Calculated properties

| crystal | theory | V/N [Å³ per atom] | measured |
|---|---|---|---|
| NiAs-type molybdenum mononitride | PET-OMat-S (machine-learned potential) | 10.1 | MoN (P63mc): volume 10.01 Å³/atom (diffraction) |